MoTa7 in Cmmm, -2.4% (010) biaxial strain by PET-OMat-S (machine-learned potential) → volume 17.6 Å³/atom
B19 PdTi in Pmma by rMS-RPBEl → volume 15.5 Å³/atom; vs experiment: PdTi (Pm-3m): volume 16.08 Å³/atom (diffraction)
Cd4SSeTe2 in Amm2 by optB88-vdW → volume 31.8 Å³/atom
ScPd6Sb in P4/mmm by r2SCAN → volume 15.9 Å³/atom
HfO4Si in F-43m by HSE06 → volume 22.8 Å³/atom; vs experiment: HfO4Si (I41/amd): volume 10.73 Å³/atom (diffraction)
ordered Cd0.2Hg0.8Te in I-4m2 by PET-MAD-S 1.6 (machine-learned potential) → volume 35.5 Å³/atom
Pt in Cmcm by optB88-vdW → volume 15.9 Å³/atom; vs experiment: Pt (Fm-3m): volume 15.09 Å³/atom (diffraction)
cubic diamond (C), +2.4% (110) biaxial strain by LDA → volume 5.8 Å³/atom; vs experiment: unstrained C (Fd-3m): volume 5.67 Å³/atom (323 K, diffraction)
Zr3Sc3Ru2Au4 in I4/mmm by PBEsol → volume 18.2 Å³/atom
AlCuHg2Se4 in I-42m by MACE-MPA-0 (machine-learned potential) → volume 26.4 Å³/atom
BSiSbN4 in R3 by HSE06 → volume 14.5 Å³/atom
AgAuBaSe4Si in C2 by LDA → volume 24.8 Å³/atom
MgRhY2 in P4/mmm by HISS → volume 23.8 Å³/atom
Al3As3Ga2Sb2 in Imm2 by PBEsol → volume 25.2 Å³/atom
Ir7Zn in Fm-3m by r2SCAN → volume 14.1 Å³/atom
α-N2SZr2, uniaxial [0001] strain of -1.6% by MACE-MPA-0+D3(BJ) (machine-learned potential) → volume 14.4 Å³/atom; vs experiment: unstrained N2SZr2 (P-3m1): volume 14.43 Å³/atom (diffraction)
Mg4PbSe2Te3 in C2/m by PET-MAD-S 1.6 (machine-learned potential) → volume 25.6 Å³/atom
AuPtSr8 in C2/m by HSE06 → volume 48.3 Å³/atom
β1-AlCu3, uniaxial [111] strain of -0.75% by MS-PBEl → volume 12.0 Å³/atom
monoclinic Cu2S3Si by r2SCAN-L → volume 17.5 Å³/atom
β-PbO2 in P42/mnm by HSE06 → volume 13.9 Å³/atom; vs experiment: volume 13.87 Å³/atom (diffraction)
HfNbC2 in R3m by HSE12s+SOC → volume 12.0 Å³/atom
AlPdRhZr in F-43m by PET-MAD-S 1.6 (machine-learned potential) → volume 16.1 Å³/atom
Al2As3Ga2Sb in Pmm2, +0.75% (001) biaxial strain by r2SCAN → volume 24.5 Å³/atom
NiSiP2 in P-4m2 by revTPSS → volume 16.6 Å³/atom
CoSn2 in I4/mcm by r2SCAN → volume 18.0 Å³/atom; vs experiment: volume 18.42 Å³/atom (diffraction)
CsK3Se4Zn2 in Cm by PET-MAD-S 1.6 (machine-learned potential) → volume 31.2 Å³/atom
TaIrPdNi in I-4m2 by r2SCAN → volume 14.2 Å³/atom
BrCl5MnRb2 in I4mm by r2SCAN+rVV10 → volume 26.5 Å³/atom
In3Mg in Fmmm by PET-OMat-S (machine-learned potential) (remark: doubtful) → volume 25.4 Å³/atom
MnFeAl2 in P4/mmm by HSE06 (remark: doubtful: it relaxed to a cell whose proportions differ from the given one's by over 8%) → volume 14.4 Å³/atom
Mn3FeRu2Ni3Ga3 in Imm2 by PBEsol → volume 12.1 Å³/atom